Computed values

CdZn4S5 (R3m), on the lattice of CdZn4Se5 | GGA-PBEsol (remark: without LO-TO splitting) | highest zone-center phonon frequency 283 cm-1
tetragonal MgYPd2 (P4/mmm, tetragonal) | GGA-PBEsol (remark: without LO-TO splitting) | highest zone-center phonon frequency 284 cm-1
rhombohedral BaTiO3, uniaxially strained by +0.75% along [11-20] | GGA-PBEsol (remark: without LO-TO splitting) | highest zone-center phonon frequency 518 cm-1; vs experimental value: unstrained BaTiO3 (R3m): highest zone-centre phonon 522 cm⁻¹ (single crystal, Raman scattering)
rhombohedral KNbO3 (R3m, rhombohedral), (11-20) plane strained biaxially by +2.4% | GGA-PBEsol (remark: without LO-TO splitting) | highest zone-center phonon frequency 593 cm-1; vs experimental value: unstrained KNbO3 (R3m): highest zone-centre phonon 600 cm⁻¹ (A1(TO) frequency)
trigonal SrInP (P3m1, trigonal), in the SrInAs lattice | GGA-PBEsol (remark: without LO-TO splitting) | highest zone-center phonon frequency 218 cm-1
monoclinic Cu2ZnSiS2Te2 (C2, monoclinic), (001) plane strained biaxially by -0.75% | r²SCAN (remark: without LO-TO splitting) | highest zone-center phonon frequency 464 cm-1
hexagonal RbAcSe2 (P6_3/mmc, hexagonal) | r²SCAN (remark: without LO-TO splitting) | highest zone-center phonon frequency 169 cm-1
orthorhombic V2Co3Ni (Cmmm, orthorhombic) | PET-OMat-S (machine-learned potential) (remark: without LO-TO splitting) | highest zone-center phonon frequency 304 cm-1
rhombohedral CdGa4Sb4Te (R3m, rhombohedral) | GGA-PBEsol (remark: without LO-TO splitting) | highest zone-center phonon frequency 216 cm-1
tetragonal Ba2RuRhGe2 (P-4m2, tetragonal) | HSE (remark: doubtful: it relaxed to a cell whose proportions differ from the given one's by over 8%; without LO-TO splitting) | highest zone-center phonon frequency 269 cm-1
orthorhombic YNiB2 (Amm2, orthorhombic), uniaxially strained by +2.25% along [100] | HSE (remark: without LO-TO splitting) | highest zone-center phonon frequency 1030 cm-1
B2 KH, (001) plane strained biaxially by -2.4% | PBE0 (remark: without LO-TO splitting) | highest zone-center phonon frequency 450 cm-1
ZnAlAsS (R3m) | PET-OMat-S (machine-learned potential) (remark: without LO-TO splitting) | highest zone-center phonon frequency 394 cm-1
MoSi2-type OsAl2 | r²SCAN (remark: without LO-TO splitting) | highest zone-center phonon frequency 475 cm-1
orthorhombic SiHF3 (Cmc2_1, orthorhombic), pressure: 6 GPa | SevenNet-0+D3(BJ) (machine-learned potential) (remark: without LO-TO splitting) | highest zone-center phonon frequency 2673 cm-1
triclinic MgBeSn2P2As2 (P1, triclinic), (001) plane strained biaxially by +3% | GGA-PBEsol (remark: without LO-TO splitting) | highest zone-center phonon frequency 507 cm-1
tetragonal Zr2Co (I4/mcm, tetragonal) | r²SCAN (remark: without LO-TO splitting) | highest zone-center phonon frequency 207 cm-1
cubic RbTcF6 (Fm-3m, cubic) | AM05 (remark: without LO-TO splitting) | highest zone-center phonon frequency 654 cm-1
HfZrSi (P63/mmc) | GGA-PBEsol (remark: without LO-TO splitting) | highest zone-center phonon frequency 325 cm-1
rhombohedral In5AlSb6 (R3, rhombohedral) | SevenNet-0 (machine-learned potential) (remark: without LO-TO splitting) | highest zone-center phonon frequency 261 cm-1
rhombohedral ordered Cs0.5K0.5H (R3m, rhombohedral) | r²SCAN (remark: without LO-TO splitting) | highest zone-center phonon frequency 759 cm-1
trigonal Se (P3121) | rVV10 (remark: doubtful: it relaxed to a cell whose proportions differ from the given one's by over 8%; without LO-TO splitting) | highest zone-center phonon frequency 193 cm-1; vs experimental value: highest zone-centre phonon 236 cm⁻¹ (chain-structured selenium, powder, Raman spectroscopy)
tetragonal Mg4RhAg (P4/mmm, tetragonal), pressure: 1.5 GPa | GGA-PBEsol (remark: without LO-TO splitting) | highest zone-center phonon frequency 346 cm-1
orthorhombic tridymite (SiO2) (C222_1, orthorhombic), uniaxially strained by -3% along [001] | GGA-PBEsol (remark: without LO-TO splitting) | highest zone-center phonon frequency 1240 cm-1; vs experimental value: unstrained SiO2 (P42/mnm): highest zone-centre phonon 966.2 cm⁻¹ (Raman)
trigonal MgYAu2Hg2 (P-3m1, trigonal) | HSE12s (remark: without LO-TO splitting) | highest zone-center phonon frequency 227 cm-1
orthorhombic GaAlB2Sb4 (Amm2, orthorhombic) | HSE (remark: without LO-TO splitting) | highest zone-center phonon frequency 544 cm-1
trigonal ordered ZnSe0.625Te0.375 (P3m1, trigonal) | r²SCAN (remark: without LO-TO splitting) | highest zone-center phonon frequency 239 cm-1
orthorhombic Sb2Te3 (Fdd2, orthorhombic) | SevenNet-0 (machine-learned potential) (remark: without LO-TO splitting) | highest zone-center phonon frequency 145 cm-1; vs experimental value: Sb2Te3 (R-3m): highest zone-centre phonon 166.4 cm⁻¹ (Raman)
rhombohedral GaAl4N2As3 (R3m, rhombohedral), (0001) plane strained biaxially by +1.5% | GGA-PBEsol (remark: without LO-TO splitting) | highest zone-center phonon frequency 689 cm-1
BeAl2Te3Se (P1) | r²SCAN (remark: without LO-TO splitting) | highest zone-center phonon frequency 457 cm-1
tetragonal ScTiAg4Al2 (P4/mmm, tetragonal) | PET-OMat-S (machine-learned potential) (remark: without LO-TO splitting) | highest zone-center phonon frequency 254 cm-1
orthorhombic ordered Ta0.5Nb1.5Ni (Fmm2, orthorhombic) | r²SCAN (remark: without LO-TO splitting) | highest zone-center phonon frequency 326 cm-1